Computed values

When Ag$_5$Ca$_2$Zn$_5$ (Pmmm) is calculated with r2SCAN, the volume is 18.8 Å³/atom.

When CaIn$_2$Ni (Cmcm) is calculated with PBEsol, the volume is 20.7 Å³/atom.

When CuScSrTe$_3$ (Cmcm) is calculated with r2SCAN, the volume is 28.0 Å³/atom.

We ran r2SCAN on Pb$_2$Rh$_3$Sb (P6/mmm) and found that its volume is 20.5 Å³/atom.

When Ga$_5$LaNi$_2$ (Immm) is calculated with r2SCAN, the volume is 16.8 Å³/atom.

When AlNiSc (P$\bar{6}$2m) is calculated with r2SCAN, the volume is 15.7 Å³/atom.

When GeTe$_4$Zr (Cmc2$_1$) is calculated with HSE06+D3, the volume is 27.3 Å³/atom. Experiment gives it a volume of 29.04 Å³/atom (150 K, diffraction).

When LiHf4N5 (Immm) is calculated with r2SCAN, the volume is 11.3 Å³/atom.